crystal & space group & case & functional & remark & net moment [μB/atom] & experiment \\
\hline
Pd$_{3}$Fe & No. 12 & - & GGA-PBEsol & - & 1.0 & Pd3Fe (Pm-3m): saturation moment per atom = 1.1 μB (magnetic induction) \\
NaVO$_{2}$ & No. 12 & - & r²SCAN+rVV10 & - & 0.0 & - \\
MnZnCr$_{3}$O$_{8}$ & No. 186 & - & PBE+U & - & 0.8 & - \\
FePt2Ni9 & P4/mmm & +1% biaxial strain in the (110) plane & GGA-PBEsol & - & 0.8 & - \\
NaTmO$_{2}$ & No. 141 & (001)-plane biaxial strain: +3%, cell clamped out of plane & GGA-PBE & - & 0.5 & - \\
CdMnO2 & C2/m & +1.6% uniaxial strain along [100] & GGA-PBE & - & 0.0 & - \\
Sr$_{2}$IrPdO$_{6}$ & No. 87 & - & revTPSS & - & 0.3 & - \\
MgMnSeTe & No. 25 & - & GGA-PBEsol & not the ground state & 1.2 & - \\
LiMnZr2F11 & C2/m & - & r²SCAN & - & 0.3 & - \\
MnFe$_{2}$Co & No. 10 & ε$_{biax}$ = -2% in the (001) plane & GGA-PBE & - & 1.9 & - \\
CoNi$_{2}$Al$_{3}$ & No. 123 & (001)-plane biaxial strain: +2%, cell clamped out of plane & DFT-LDA & - & 0.0 & - \\
V$_{2}$S$_{3}$Se & No. 187 & ε$_{biax}$ = +3% in the (0001) plane & r²SCAN+rVV10 & - & 0.3 & - \\
Mn₃YBa₂O₇ & Pmmm & - & PBE+U & - & 1.1 & - \\
YV$_{6}$Sn$_{6}$ & No. 191 & - & GGA-PBE & - & 0.0 & - \\
MnFeCr$_{4}$S$_{8}$ & No. 216 & - & GGA-PBEsol & not the ground state & 1.4 & - \\
FeInGaO$_{4}$ & No. 160 & - & rVV10 & not the ground state & 0.6 & - \\